crystal; space group; method; mean atomic volume [Å^3/atom]; lab value
CdGeO3 perovskite; Pnma; DFT-r2SCAN; 10.3; CdGeO3 (C2/c): volume = 12.98 Å³/atom (diffraction)
Zr2Nb2CN3; R3m; SevenNet-0 (machine-learned potential); 11.8; -